compound & symmetry & method & formation energy per atom [eV/atom] & measured \\
\hline
strontium metaborate & Pbcn, No. 60 & r2SCAN+rVV10 & -2.95 & - \\
Ba2InSb3Te & Cm & DFT (r2SCAN) & -0.93 & - \\
orthorhombic Y2TiO5 & Pnma & r2SCAN+rVV10 & -3.79 & - \\
Ta2Ge & Pnma, No. 62 & DFT (r2SCAN) & -0.38 & - \\
Li2AuSn2 & I41/amd, No. 141 & DFT (r2SCAN) & -0.29 & - \\
orthorhombic perovskite potassium niobate & - & DFT (r2SCAN) & -2.78 & formation enthalpy -1336 kJ/mol (orthorhombic perovskite, powder, 298 K, oxide melt solution calorimetry with thermochemical cycle) \\
SrAs2 & P21/c, No. 14 & r2SCAN+rVV10 & -0.91 & - \\
Li5Zn2Ni3In5O15 & Cmcm, No. 63 & DFT (r2SCAN) & -1.73 & - \\
SrFe3NiP12 & R-3, No. 148 & DFT (r2SCAN) & -0.53 & - \\
Fe8NiRh3 & P4/mmm, No. 123 & DFT (r2SCAN) & -0.13 & - \\
YBiZrO4Se & R3m & r2SCAN+rVV10 & -2.76 & - \\
Rb8Au2O & Cmmm, No. 65 & DFT (r2SCAN) & -0.42 & - \\
CuIn & P6/mmm, No. 191 & r2SCAN+rVV10 & -0.06 & - \\
Ag4Bi2O5 & Pnna, No. 52 & r2SCAN+rVV10 & -0.70 & - \\
ordered Ge0.75Si0.25S2 & P21/m, No. 11 & optB86b-vdW & -0.41 & - \\
NiMn(BO3)2 & R-3 & r2SCAN+U & -2.15 & - \\
(OF2)(PF5) & P-1, No. 2 & r2SCAN+rVV10 & -1.89 & - \\
MgTa2S4 & Pnnm, No. 58 & DFT (r2SCAN) & -1.38 & - \\
LiCaAlN2 & P21/c, No. 14 & r2SCAN+rVV10 & -1.27 & - \\
SiO2 & I-42d & DFT (r2SCAN) & -3.03 & SiO2 (alpha, P3121): formation enthalpy -910.94 kJ/mol, or -3.1471 eV/atom (298 K) \\
AlIrSe3 & R3m, No. 160 & r2SCAN+rVV10 & -0.62 & - \\
ordered K3Ta1.5Nb1.5O12B2 & P-62m, No. 189 & DFT (r2SCAN) & -2.81 & - \\
BiIr3S6 & P-31c, No. 163 & DFT (r2SCAN) & -0.42 & - \\
BaYbMg3F10 & P21/c, No. 14 & DFT (r2SCAN) & -3.90 & - \\